First-principles data

PbTi2O6 (space group C2/m, #12) | r2SCAN+U | cell volume per atom: 12.1 Å^3/atom
Cu2AlBSe4 (space group I-4) | DD-r2SCANH with spin-orbit coupling | theoretical band gap E_g: 2.70 eV
LiCdInSe3(100) surface (space group P2_1, #4) | r2SCAN+rVV10 | E_surf: 0.43 J m-2
Cu2GaSe3 (space group Cc, #9) | HSE06 | magnetic moment per atom: 0.00 μ_B/atom
ZrGeTe (space group P4/nmm, #129) | r2SCAN+D4 | ΔH_f: -0.91 eV/atom
Sc4P3Te(01-15) surface (space group R-3m, #166) | r²SCAN | workfunction: 3.92 eV
PdSO3 (space group P2_1/m, #11) | r²SCAN | electronic part of the relative permittivity at the r²SCAN level: 4.88
face-centered cubic Cd | r²SCAN | ΔH_f: 0.03 eV/atom; vs expt.: Cd (α): formation enthalpy = -0.00607 eV/atom (298 K, relative to γ-Cd)
BaSm2Te4 (space group Pnma, #62) | r2SCAN+rVV10 | degree of elongation of the equilibrium particle shape: 1.01 | degree of flatness of the equilibrium particle shape: 1.106 | relative area of the most exposed facet family in the Wulff construction: 36 % | weighted surface energy γ̄ (Wulff shape): 0.60 J m-2 | formation energy E_f of 5 nm NPs: -1.674 eV/atom | equilibrium morphology sphericity: 0.93
LiAgTiF6 (space group P321, #150) | HSE06 | theoretical band gap E_g: 4.07 eV
ZnSb2O4 (space group P4_2/mbc, #135), ion: Ni2+, site: Zn | NEVPT2 | Ni(II) ³T2 crystal-field band energy: 1.05 eV | Ni²⁺ ³A_2 → ³T_1(F) transition energy: 1.80 eV | ligand-field excitation energy to the ³T_1(P) state of nickel(II): 3.39 eV
Ba3Hf2Se7 (space group I4/mmm, #139) | HSE06 | theoretical band gap E_g: 0.98 eV
Ti3N2(0001) surface (space group P-3m1, #164) | r²SCAN | ΔE_ads of undissociated NH3 at the r²SCAN level: -0.86 eV
Pb2OF2 (space group P4_2/nmc, #137) | HSE06 | cell volume per atom: 19.9 Å^3/atom; vs expt.: volume = 19.02 Å³/atom (diffraction)
BaZn2Sb2 (space group Pnma, #62) | r²SCAN | bulk modulus B: 46 GPa
Rh16Pt7Cu (space group Cm, #8) | r²SCAN | bulk modulus B: 274 GPa
Ca11Al14O32 (space group C2, #5), Cu dopant on an Al site | the study of a defect (r2SCAN, against HSE06's band edges) | ΔH_f of the defect at E_F = E_VBM + E_g/2 in its most favorable growth limit: 2.07 eV
Ti2C (space group Fd-3m), (100) surface | RPBE | E_ad of N using RPBE: -3.38 eV
Ta2Te (space group P4/nmm, #129) | r2SCAN+rVV10 | ΔH_f: -0.25 eV/atom
Co6GeSi (space group P4/mmm), (113) surface | r²SCAN | E_surf: 2.06 J m-2
YWB4 (space group Pbam, #55) | HSE06 | theoretical band gap E_g: 0.42 eV
Ba2YTaO6 (space group I4/m) | r²SCAN | electronic part of the relative permittivity at the r²SCAN level: 4.26
BaPd2Sb2(105) surface (space group I4/mmm, #139) | r2SCAN+rVV10 | E_surf: 0.79 J m-2
Zr3N (space group R-3c, #167) | r²SCAN | cell volume per atom: 18.2 Å^3/atom
Ba3Np2O7 (space group I4/mmm) | r²SCAN (remark: the magnetic order is undecided) | magnetic moment per atom: 0.00 μ_B/atom
Al3BN4 (space group Cm, #8) | HSE06 | theoretical band gap E_g: 5.31 eV
HeSc18Si54 (space group Pm, #6), NSP calculation | r²SCAN | cell volume per atom: 16.6 Å^3/atom
feldspar-type SrGa2Si2O8 | HSE06 | theoretical band gap E_g: 5.86 eV
MgZnO2 (space group Pna21), (320) surface | r²SCAN | E_surf: 1.36 J m-2
Zr15NbO32 (space group P1, #1) | HSE06 | theoretical band gap E_g: 1.81 eV
RhRuO4 (space group Cmmm, #65) | r²SCAN | cell volume per atom: 10.4 Å^3/atom
Mg3SeS2 (space group Cc, #9) | r²SCAN | ionisation energy of a hydrogen-like donor: 95.9 meV | hydrogenic donor radius: 11.7 Å | static dielectric constant for point-charge screening: 6.4